compound, symmetry, experiment, method, result
Mo₅SiP₂, I4/mcm, -, PBE, formation energy per atom -0.39 eV per atom
LaAlS3, Pnma, -, PBE, average volume per atom 20.1 Å³/atom
ZB InP, -, band gap 1.42 eV (zincblende), DD-r²SCANH with spin-orbit coupling, calculated E_g 1.46 eV
KLaO2, Fd-3m, -, HSE06, calculated lowest direct bandgap 4.75 eV